First-principles data

Compound & Space group & Theory & Remark & Result & measured \\
\hline
PbO$_{2}$ & I4$_{1}$/amd & r²SCAN & without LO-TO splitting & top zone-centre optical mode 624 1/cm & PbO2 (P42/mnm): highest zone-centre phonon 653 cm⁻¹ (Raman) \\
Ga$_{3}$AsS$_{3}$ & Cm & r²SCAN & - & elastic constant C$_{44}$ 33.5 GPa; elastic constant C$_{55}$ 20.4 GPa; elastic constant C$_{66}$ 18.7 GPa; elastic constant C$_{15}$ -2.5 GPa; elastic constant C$_{25}$ 2.6 GPa; elastic constant C$_{35}$ -13.3 GPa & - \\